{"formula": "beta-HGaO2", "sg": "Pmn21", "lab value": "HGaO2 (α, Pnma): optical gap 5.27 eV (direct allowed transition, sol-gel dip-coated film on quartz, UV-VIS absorption)", "xc": "PBEsol", "computed Eg [eV]": 3.4}
{"formula": "PbHfO3", "sg": "No. 99", "lab value": "PbHfO3 (perovskite, Pbam): band gap 3.4 eV (optical measurement)", "xc": "HSE06", "computed Eg [eV]": 3.3}
{"formula": "GaAl2BN4", "sg": "Fmm2", "xc": "mBJ", "computed Eg [eV]": 4.2}
{"formula": "Na2Si2Se5", "sg": "No. 63", "xc": "SCAN", "computed Eg [eV]": 2.9}